BaCdSbF [P4/nmm], substitutional Si impurity at the Sb site, 12.5% Si-doped | r2SCAN | unit-cell edge length a 4.574 Å | c-axis length 9.855 Å | average distance from the dopant site to its 4 nearest neighbors 2.736 Å | per-atom volume change ΔV/V0 -1.185 %
SrAu2P (100) surface [I-4m2], t_film = 4.3 Å | PBEsol | surface energy per unit area 0.83 J/m²
SrLa2ZrO6 [R3] | PBEsol | mh* (harmonic average over directions) 2.088 m0 | shear modulus (VRH average) 47.27 GPa | E_Hill 124.1 GPa | C11 223.4 GPa | C12 121.7 GPa | C13 67.43 GPa
Ca2AgGaN (001) surface [P21/m], t_film = 22.1 Å | N12 | vacuum work function 2.33 eV
Zr3Ta2C5 (100) surface [C2/m], t_film = 9.3 Å | r²SCAN+SOC | theoretical band-gap energy 0.00 eV
Ir3Si [I4/mcm] | TPSS | average DOS within approximately ±0.4 eV of the Fermi level 0.585 states/eV per atom
YScO3 [Pnma] | SCAN+rVV10 (remark: doubtful: it includes the strain energy of another functional's geometry) | E_f -3.99 eV/atom
rocksalt MnN, substitutional W impurity at the Mn site, 1 in every 16 substituted | PBEsol (remark: not the ground state) | substitutional energy 0.38 eV
SnSSe [F-43m] | PBEsol | volume per atom 24.8 Å³ per atom
PtTeCl2 [P21/m], substitutional Se impurity at the Cl site (1-fold site), 1 in every 16 substituted | DD-RSH-CAM | theoretical largest eigenvalue gap in the neighborhood of the Fermi level 0.962 eV | theoretical energy gap between occupied and unoccupied states 0.575 eV | M_tot per cell 1 Bohr magnetons | largest atomic spin magnetic moment 0.445 Bohr magnetons
Sc3Co2Si4 (010) surface [C2/m], t_film = 3.9 Å | MACE-MPA-0 (machine-learned potential) | surface energy per unit area 1.76 J/m²
orthorhombic LaScO3 [Pnma], P substituting for O (4-fold site), 1 in 24 | r2SCAN | theoretical largest eigenvalue gap in the neighborhood of the Fermi level 2.335 eV | theoretical energy gap between occupied and unoccupied states 0.898 eV [experiment: undoped LaScO3 (Pnma): band gap = 6.0 eV (onset of optical conductivity)]